Calculated properties

Compound, Symmetry, Case, Method, Theoretical lowest direct bandgap [eV], lab value
LiTaO3, R-3c, -, WC, 3.253, LiTaO3 (R3c): smallest direct gap = 4.9 eV (298 K)
WMoS2Se2, Pm, +1.5% biaxial strain parallel to (001), PBE0@PBE, 2.465, "WMoS2Se2 (alloy, P63/mmc): optical gap = 1.74 eV (nanostructure, UV-Vis absorbance)"